Computed values

β-iron monoboride was studied in DFT-PBE, where its DOS near EF (about ±0.2 eV) equals 0.799 states/eV per atom, its electron spin polarization in an energy window around EF equals -72.13 % and its maximum local spin moment equals 1.233 μB. In the lab, it shows an ordered moment of 1.1 μB (for Fe, 4 K, magnetisation).